Computed values

Task: estimate the hybrid DFT (HSE06) result for monoclinic SnHfO₄ (No. 13).
Answer: calculated energy band gap 5.26 eV

Q: What does hybrid DFT (HSE06) give for Al₂MgO₄ spinel (temperature: 300)?
A: The component of the lattice thermal conductivity tensor along c at room temperature (DFT-HSE06, BTE) is 36.05 W/(m·K).
Experimentally, Al2MgO4 (Fd-3m) has a thermal conductivity of 15 W/(m K) (ceramic).

Q: What does HSEsol give for trigonal AlGeO₃ (No. 162)?
A: The calculated minimum vertical gap between the valence and conduction bands is 5.18 eV, the crystallographic density Dx is 4.29 g/cc and the energy above the convex hull of competing phases is 20 meV per atom.

Task: estimate the DFT (r2SCAN) result for orthorhombic BeHg₂Te₃ (No. 36).
Answer: electronic contribution to the dielectric constant from r2SCAN 10.37

Q: What does DFT (r2SCAN) give for cubic Ru₂ZrSc (No. 225)?
A: The magnetic moment is 0.00 μ_B/atom.

Task: estimate the r2SCAN+rVV10 result for orthorhombic SiSe₂ (No. 72).
Answer: volume 28.0 Å^3/atom
Experimentally, SiSe2 (Ibam) has a volume of 28.25 Å³/atom (diffraction).

Q: What does DFT (r2SCAN) give for η-Zn₃Ti₃O?
A: The formation enthalpy is -1.03 eV per atom.

Q: What does hybrid DFT (HSE06) give for cubic SrN₂O₆ (No. 205)?
A: The calculated energy band gap is 5.88 eV.

Q: What does PBEsol with the coupling to phonons give for orthorhombic HfSc₂S₄ (No. 65)?
A: The Sommerfeld constant γ is 10.12 mJ/(mol K²).

Q: What does DFT (r2SCAN) give for the (105) surface of BaMg2O3 (Immm)?
A: The surface energy σ is 1.12 J/m2.

Q: What does DFT (r2SCAN) give for tetragonal PdVTi₂ (No. 123)?
A: The bulk elastic modulus is 141 GPa.

Task: estimate the OFR2 result for FeCoNi3 (Cmcm).
Answer: formation enthalpy -0.06 eV per atom

Task: estimate the a thermal average over PBEsol's bands (fitted to HSE06's) result for K2NaAs (P63/mmc).
Answer: electron conductivity effective mass (HSE06) 0.159 m_e

Q: What does hybrid DFT (HSE06) give for olivine-type Mg₂GeS₄?
A: The calculated minimum vertical gap between the valence and conduction bands is 3.60 eV.

Q: What does a model fitted to full electron-phonon transport (PBEsol, on bands fitted to HSE06's, with spin-orbit coupling) give for orthorhombic Ag₂GeS₃ (No. 36)?
A: The highest direction-averaged hole power factor (PF), modeled by a fit to full matrix elements is 7.9 μW/(cm K²) and the highest direction-averaged electron power factor (PF), modelled by a fit to full matrix elements is 5.9 μW/(cm K²).

Task: estimate the r2SCAN+rVV10 result for AgZn2InTe4 (I-42m).
Answer: volume 30.8 Å^3/atom

Task: estimate the r2SCAN+DMFT at 600 K with no U on the anions, paramagnetic, from the conductivity under 0.5 eV result for ZnTi5N6 (C2/m).
Answer: plasma energy ħω_p from σ1(ω) below 0.5 eV in dynamical mean-field theory 4.81 eV

Task: estimate the DFT (r2SCAN) result for K2MnCr2S6 (C2/m).
Answer: bulk elastic modulus 49 GPa

Q: What does DFT (r2SCAN) give for orthorhombic GaPd₆Mg (No. 65)?
A: The imaginary part of the interband dielectric function averaged over 800–2500 nm is 39.7, the average 700–1350 nm optical absorption per particle volume for a small spherical nanoparticle in water is 5.1 μm² per μm³ and the average 400–700 nm optical absorption per particle volume for a small spherical nanoparticle in water is 18.5 μm² per μm³.

Q: What does r2SCAN+rVV10 give for Mn3Pd7 (Cmmm)?
A: The volume is 14.6 Å^3/atom.

Q: What does DFT (r2SCAN) give for rhombohedral Co₃FeGe (No. 166)?
A: The crystallographic density Dx is 8.91 g/cc, the energy above the convex hull of competing phases is 30 meV per atom, the cohesion energy is 4.68 eV per atom and the electronic DOS g(EF) is 0.35 per eV per atom.

Task: estimate the hybrid DFT (HSE06) result for trigonal TiNa₂F₆ (No. 150).
Answer: calculated minimum vertical gap between the valence and conduction bands 7.30 eV, crystallographic density Dx 2.71 g/cc and energy above the convex hull of competing phases -66 meV per atom
Measurements on TiNa2F6 (hexagonal, P-3m1) find a density of 2.78 g/cm³.

Q: What does DFT (r2SCAN) give for the (111) face of cubic InIrY₄ (No. 216)?
A: The surface energy σ is 1.08 J/m2.

Q: What does an optimally tuned hybrid with spin-orbit coupling give for hexagonal SrAlBO₃F₂ (No. 190)?
A: The calculated energy band gap is 10.36 eV.